Calculated properties

α-PbO2-type TiO₂, biaxially strained by -1% in the (001) plane / r2SCAN / theoretical lowest direct bandgap 3.039 eV; vs measured: unstrained TiO2 (anatase, I41/amd): smallest direct gap 3.98 eV (experiment quoted from earlier work)
PtS [P42/mmc], -1.5% uniaxial strain along [100], other dimensions held / BEEF-vdW / lowest q = 0 optical phonon frequency ν_opt (minus sign if imaginary) 101.1 1/cm
Ba₂VO₄ [I4/mmm], biaxially strained by +1% in the (100) plane / r2SCAN (remark: without LO-TO splitting) / highest optical phonon frequency at Γ 551 1/cm
K₄Ba₄AsP₃ [P4̄3m] / PBEsol / double refraction (ne − no) 0.000
SiGe4C [I-4m2], at 3 GPa / r2SCAN / volume 17.8 Å3/atom
TaW₄Nb [Cmm2] / vdW-DF / D(E) averaged from about 0.2 eV below to about 0.2 eV above EF 0.504 states/eV per atom
TiPt₃ [I4/mmm] / r2SCAN / theoretical energy gap 0.00 eV
MgCdPt2O6 [R3] / PBEsol / formation energy -1.07 eV per atom
Ta₄Ru₃Al [P4/mmm] / PET-OMAD-S (machine-learned potential) / lowest q = 0 optical phonon frequency ν_opt (minus sign if imaginary) 55.28 1/cm
Hf2CN4 [P-3m1] / SCAN / electron band mass 0.90 m₀
AsSeBr [P2₁/m] / B3LYP / theoretical lowest direct bandgap 2.131 eV
LaAuCo₂ [R3m] / SevenNet-0 (machine-learned potential) / volume 19.5 Å3/atom
Ga₅PBi₂Sb₂ [R3m] / r2SCAN / cell length a 4.306 Å / unit-cell parameter c 52.80 Å / density 6.116 g/cm^3 / mean distance to the closest neighbouring atom 2.588 Å
HgCuSe₂ [P3m1] / PBEsol / incompressibility 62 GPa
AgTeF₆ [Fm3̄m] / LDA / volume 19.0 Å3/atom
Ga₃In₂Bi₃Sb₂ [C2] / r2SCAN / volume 33.1 Å3/atom
Ru3Pt2Ni [P4/mmm], +1.5% biaxial strain in the (100) plane, other dimensions held / SCAN / D(E) averaged from about 0.2 eV below to about 0.2 eV above EF 1.198 states/eV per atom
SrNi₃Si₂ [P6/mmm] / SevenNet-0 (machine-learned potential) / incompressibility 106 GPa
SiF₄ [I4̄3m] / LDA / lowest q = 0 optical phonon frequency ν_opt (minus sign if imaginary) 201.2 1/cm
BaCaF₄ [I4₁/amd] / PBEsol / theoretical lowest direct bandgap 6.933 eV
SnNI [P4/nmm], at the lattice parameters of CeNI / r²SCAN+D3(BJ) / D(E) averaged from about 0.2 eV below to about 0.2 eV above EF 0.614 states/eV per atom
KTlLi₄Nb₂S₈ [Pm] / PET-MAD-S 1.6 (machine-learned potential) / lowest q = 0 optical phonon frequency ν_opt (minus sign if imaginary) 11.72 1/cm
NbV3Ni2 [Fmm2], on the lattice of Ta3NbNi2 / r2SCAN / lowest q = 0 optical phonon frequency ν_opt (minus sign if imaginary) 86.54 1/cm
Cs₃RbAu₂P₂ [Pm] / PBEsol (remark: doubtful) / ε(0) 15.3